First-principles data

r²SCAN+rVV10 gives RhPd4Ga2Ge (space group Pbam) a bulk modulus of 176 GPa. r²SCAN predicts that KCaSF (space group Pnma) has a bulk modulus of 28 GPa. r²SCAN predicts that RbZrTi4NbSi10As2 (space group Pmm2) has a bulk modulus of 103 GPa. r²SCAN gives Hf3SiB4 (space group P-6m2) a bulk modulus of 209 GPa. r²SCAN predicts that rhombohedral BaMg(CO3)2 (space group R-3m) has a bulk modulus of 81 GPa. When BaMg(CO3)2 (R-3c) is measured, the bulk modulus is 66.2 GPa (single crystal, single-crystal X-ray diffraction in a diamond-anvil cell). GGA-PBEsol predicts that tetragonal SiS2 (space group P42/nmc) has a bulk modulus of 25 GPa. r²SCAN+rVV10 gives orthorhombic Al7As4PS3 (space group Pmc21) a bulk modulus of 59 GPa. GGA-PBEsol predicts that RbKHf6Ti9C12O6 (space group P312) has a bulk modulus of 162 GPa. r²SCAN gives cubic Zr2TaGa (space group Fm-3m) a bulk modulus of 123 GPa. r²SCAN gives monoclinic Na2TlInS4 (space group P2/m) a bulk modulus of 49 GPa. r²SCAN+rVV10 gives rhombohedral Y2SiS (space group R-3m) a bulk modulus of 77 GPa. r²SCAN+rVV10 predicts that hexagonal ordered Ba0.5Ca0.5Te (space group P63/mmc) has a bulk modulus of 36 GPa.